Computed values

Calculations on diarsenic triselenide (As2Se3) (space group R-3m) with r2SCAN+D4 yield an E_form of -0.10 eV atom⁻¹. As measured, As2Se3 (P21/c) has a formation enthalpy of -86.11 kJ/mol (powder, 298.15 K, fluorine combustion calorimetry). Calculations on PbMg15W8O40 (space group Cm) with r2SCANh yield an E_form of -2.58 eV atom⁻¹.